DFT-r2SCAN gives monoclinic TaCuNiPd (P21/m) ((1,1) superlattice) a volume of 13.6 Å³ per atom.
DFT-r2SCAN predicts that trigonal ordered CdSe0.5S0.5 (P3m1) ((2,2) superlattice) has a volume of 27.2 Å³ per atom.
MACE-MPA-0 (machine-learned potential) gives rock-salt InP (Fm-3m) a volume of 21.1 Å³ per atom. Experimentally, InP (F-43m) has a volume of 25.41 Å³/atom (diffraction).
PET-OMat-S (machine-learned potential) predicts that monoclinic NaCdInS3 (Cm) has a volume of 27.2 Å³ per atom.
rSCAN gives tetragonal In4P2AsSb (I-4) a volume of 28.4 Å³ per atom.
DFT-HSE06 gives tetragonal ordered PbSe0.5S0.5 (P4/nmm) ((2,2) superlattice) a volume of 28.0 Å³ per atom.
SevenNet-0+D3(BJ) (machine-learned potential) predicts that rutile-type ZrO2 (P42/mnm) has a volume of 13.1 Å³ per atom. In the lab, ZrO2 (P21/c) shows a volume of 11.88 Å³/atom (diffraction).
vdW-DF2 predicts that SrLi2O2 (I41/amd) has a volume of 14.4 Å³ per atom.
MACE-MPA-0 (machine-learned potential) predicts that trigonal BaSrAu2As2 (P-3m1) ((1,1) superlattice) has a volume of 26.8 Å³ per atom.
DFT-PBEsol predicts that orthorhombic Y2Co4SiGe (Amm2) ((1,1) superlattice) has a volume of 15.2 Å³ per atom.
DFT-r2SCAN gives trigonal YBiO3 (P3m1) ((1,1) superlattice) a volume of 14.6 Å³ per atom.
DFT-PBEsol gives Ti3Zn (Pm-3m) a volume of 15.5 Å³ per atom.
DFT-r2SCAN gives rhombohedral CdSbP (R3m) a volume of 23.6 Å³ per atom.
DFT-PBEsol gives trigonal CVMo (P-3m1) ((2,2) superlattice) a volume of 11.5 Å³ per atom.
DFT-PBEsol predicts that cubic MnRhCoGa (F-43m) has a volume of 12.3 Å³ per atom.
LDA+U gives LaYZn2As2O2 (P4mm) (1 + 1 superlattice) a volume of 17.1 Å³ per atom.